| Compound | Symmetry | Case | experimental value | Method | Result |
|---|---|---|---|---|---|
| CsCl-type rubidium iodide | - | biaxially strained by +2% in the (001) plane, cell otherwise fixed | unstrained RbI (rocksalt, Fm-3m): band gap 6.1 eV | GW (G0W0 from PBE) | computed band gap 5.41 eV |
| cubic LaAlO3 | Pm-3m | - | LaAlO3 (amorphous): band gap 5.6 eV | HSE06@PBE | computed band gap 5.17 eV |
| Hf2ZrTiSi4 | Pmm2 | - | - | DFT (PBEsol) | density of electronic states g(E) within roughly 0.2 eV on either side of the Fermi level 0.420 states/eV per atom |
| Au2SnTe3 | Imm2 | - | - | DFT (PBEsol) | density of electronic states g(E) within roughly 0.2 eV on either side of the Fermi level 0.249 states/eV per atom |
| NaAgCl2 | P3m1 | - | - | HSE06@PBE | computed band gap 3.49 eV |
| Ga5AlP5As | Cm | P = 1 GPa | - | DFT-LDA | lattice parameter along the a axis 12.90 Å; lattice constant b 3.815 Å; length of lattice vector c 10.86 Å; density 4.183 g/cm³; ⟨dNN⟩ 2.289 Å; min. As–1NN distance 2.314 Å |
| Zr2Cr2WRe | C2/m | - | - | SevenNet-l3i5 (machine-learned potential) | frequency of the lowest Γ-point optical mode (negative values denote imaginary frequencies) 69.14 cm^-1 |
| CdI2-type hafnium diselenide | - | - | smallest direct gap 2.02 eV (1T, reflectivity) | GW (G0W0 from PBE) | computed direct gap Eg,dir 2.129 eV |